First-principles data

formula	space group	case	theory	remark	theoretical lowest direct bandgap [eV]	experiment
Ge2BiSbTe5	R3m	-	hybrid DFT (HSE06)	doubtful: the step to a band edge, which was taken from another method's bands, may not hold here	0.442	-
ordered Ba0.5Sr0.5TiO3	Amm2	-	DFT-PBEsol	-	2.232	Ba0.5Sr0.5TiO3 (alloy, Pm-3m): smallest direct gap 3.96 eV (film, optical transmittance)
SrTiO3 (strontium titanium trioxide)	Amm2	-	DFT-PBE	-	2.564	SrTiO3 (cubic perovskite, Pm-3m): smallest direct gap 3.75 eV (Γ-Γ)
ordered Al0.5Ga0.5N	P4/mmm	under uniaxial strain of +1% in the [110] direction	DFT-PBEsol	-	2.078	-
SnTi2BaO6	P4/mmm	-	hybrid DFT (HSE06)	-	2.551	-
Ti2Cu2Rb2PN3	Fmm2	-	r2SCAN0	-	2.505	-
ordered Mg0.5Zn0.5O	Pmn21	under uniaxial strain of -1.6% in the [001] direction	DFT-PBEsol	-	1.806	Mg0.5Zn0.5O (alloy, P63mc): band gap 4.5 eV (film)
W3MoS2Se6	P3m1	+1.6% biaxial strain in the (0001) plane	GLLB-SC	-	0.526	-